Calculated properties

r2SCAN+D3(BJ) predicts that NbTe2 (space group P-6m2) has an average volume per atom of 26.6 A^3/atom. Experiment gives NbTe2 (C2/m) a volume of 26.20 Å³/atom (diffraction).

HSEsol predicts that a two-dimensional crystal of YFBr2 has a theoretical largest gap near EF of 4.961 eV and a theoretical gap between the highest occupied and lowest unoccupied levels of 4.961 eV.

HISS predicts that the (010) surface of RhNbO4 (space group P2/c) (5.7 Å film) has an E_vac − E_CBM of 5.19 eV.

LDA gives the (110) surface plane of Sn2In3Ag2 (space group C2/m, monoclinic) (8.4 Å film) (remark: doubtful: it includes the strain energy of another functional's geometry) a surface energy γ of 0.49 J m⁻².

PBEsol gives Cu2IrMg4 (space group R-3m, rhombohedral) an elastic tensor component C33 of 111.3 GPa, an elastic tensor component C44 of 35.31 GPa, a Poisson's ratio (Voigt–Reuss–Hill average) of 0.312, a speed of sound (longitudinal, polycrystalline) of 4.430 km/s, a transverse acoustic velocity vT in polycrystalline form of 2.315 km/s and a Debye temperature (elastic) of 302.1 K.

HSE06 gives a Ge_In center (next to 4 P) in In4NP3 (space group Amm2, orthorhombic) (1 in 16) a theoretical gap between the highest occupied and lowest unoccupied levels of 0.000 eV.

PBEsol predicts that the (100) surface of Ba3Sr2Pt (space group Immm) (8.8 Å film) has a density of states N(E) averaged over approximately EF ± 0.2 eV of 0.954 states/eV per atom.

PBEsol gives a Si_Al center (site 1 of 2) in Al2YInN4 (space group P3m1, trigonal) (under +3% of biaxial strain in the (0001) plane (on the ordered crystal's own axes), 1 in 8) an a-axis length of 3.472 angstrom, a cell parameter along the c axis of 10.52 angstrom, an average distance from the dopant site to its 4 nearest neighbors of 1.837 angstrom and a relative change in volume per atom of -0.752 %.

r²SCAN predicts that the (11-20) surface of LiNbO3-type MgTiO3 (space group R3c) (7.6 Å film) has an E_vac − E_CBM of 3.81 eV.

rev-vdW-DF2 gives PdPt5S12 (space group C2/m, monoclinic) a formation enthalpy of -0.45 eV/atom.

PBEsol gives SbTeSe (space group P-1) an average nearest-neighbor distance of 2.703 angstrom and an average nearest-neighbor distance around Se (CN = 3) of 2.798 angstrom.

optB88-vdW gives Te substituting for As (site 4 of 4) in Ga5Al2As4Sb3 (space group Cm) (1 in 12) (remark: doubtful: it includes the strain energy of another functional's geometry) a substitution energy of 0.48 eV.

PET-MAD-S 1.6 (machine-learned potential) predicts that the (001) surface plane of scandium(III) selenide (space group Fddd, orthorhombic) (5.7 Å film) has a surface energy γ of 0.57 J m⁻².

rMS-RPBEl gives a V_In^{0} center (site 2 of 4) in In9Y2Ca (space group P4/mmm, tetragonal) (24-atom cell, from the pure elements) (remark: doubtful: it includes the strain energy of another functional's geometry) an E_f of 1.15 eV.

LDA gives a V_Sb^{0} center in a sheet of SbTeCl (36-atom cell) a net spin magnetic moment per cell of 0.975 μB and a maximum atom-resolved spin moment of 0.328 μB.

r²SCAN gives RuZn4O6 (space group R-3c, rhombohedral) (remark: doubtful) a density of states N(E) averaged over approximately EF ± 0.4 eV of 0.210 states/eV per atom.